- Sn2Pb3Si3 in R3m: PBEsol volume 27.6 Å³/atom
- zinc-blende cadmium monosulfide in F-43m: PBEsol (remark: without LO-TO splitting) highest zone-center phonon frequency 232 cm-1; vs measured: CdS (F-43m): highest zone-centre phonon 246 cm⁻¹ (film, 4.1 nm, 100 K, in situ resonant Raman)
- SnPbZrTiO6 in Imm2: r2SCAN calculated smallest direct gap 2.469 eV
- ZrHfH4 in C2/m: revPBE density of states at the Fermi level 0.185 states/eV per atom
- Ge3Si5 in Pm: LAK calculated smallest direct gap 0.804 eV
- TiPt4Te6Se4 in P3m1, (0001) plane strained biaxially by +1.2%: LDA (remark: doubtful) density of states within about 0.4 eV of the Fermi level 0.398 states/eV per atom
- TaNb3P4 in C2/m: PBE formation energy -0.62 eV/atom
- TiMo2NbS8 in P3m1: PBE+D3(BJ) volume 17.8 Å³/atom
- Ge5Si2C in P3m1, (0001) plane strained biaxially by -0.5%: LDA strain normal to the (0001) plane 0.195 %
- WTi3CN3 in P3m1, [11-20] axis strained uniaxially by +1.5%: WC density of states within about 0.2 eV of the Fermi level 0.677 states/eV per atom
- Si3H, nanosheet, biaxial strain ε∥ = +2%: LDA height between the outermost atoms 9.959 Å, shortest distance from H to its first shell of neighbours 1.507 Å, longest distance from H to its first shell of neighbours 1.507 Å
- Mo2RuCuAl8 in Pmm2, (001) biaxial strain, ε∥ = +2%, ε⊥ = 0: PBE density of states within about 0.4 eV of the Fermi level 0.484 states/eV per atom
- TaNbN2 in P-6m2, (0001) plane strained biaxially by -3.6%: PBE calculated band gap 0.00 eV
- Zr2HfN3 in P-3m1: rev-vdW-DF2 formation energy -2.07 eV/atom
- Sn2SSe3, sheet: r2SCAN (remark: doubtful) ionization energy 6.43 eV
- InGa2AlO6 in Cm: PBE formation energy -2.03 eV/atom
- LuScTaNbO8 in P2, +3% biaxial strain in the (010) plane: PBE calculated band gap 3.31 eV
- Cd6Se5Te in Cm, +1.6% biaxial strain in the (100) plane, other dimensions held: LDA mean in-plane stress, positive in tension 1.840 GPa
- scandium sesquitelluride in C2/c, (001) plane strained biaxially by +2%: PBEsol lattice constant b 7.428 Å, lattice constant c 7.377 Å, density 6.112 g/cm³, mean distance to the nearest neighbour 2.907 Å, shortest distance from Sc to its first shell of neighbours 2.900 Å, longest distance from Sc to its first shell of neighbours 3.029 Å; vs measured: unstrained Sc2Te3 (hexagonal): density 5.29 g/cm³ (298 K)
- ScPt3B in Pm-3m: PBEsol formation energy -0.62 eV/atom
- Ca3La3Sn2 in Pmmm: optB88-vdW lowest optical phonon at the zone centre (negative if imaginary) 48.96 cm⁻¹
- magnesium metasilicate in Pnma: r2SCAN+D3(BJ) calculated smallest direct gap 6.393 eV; vs measured: MgSiO3 (enstatite, Pbca): band gap 8.8 eV (300 K, normal-incidence specular reflectance)
- Co4NiSi10 in R-3m, (10-10) biaxial strain, ε∥ = +2.4%, ε⊥ = 0: PET-OMAD-S (machine-learned potential) energy relative to the unstrained cell 17.73 meV/atom, mean in-plane stress, positive in tension 8.443 GPa
- Co2AgAu in P-6m2, +2.25% uniaxial strain along [1-100], other dimensions held: MACE-MPA-0 (machine-learned potential) energy relative to the unstrained cell 5.084 meV/atom, uniaxial stress, positive in tension 4.681 GPa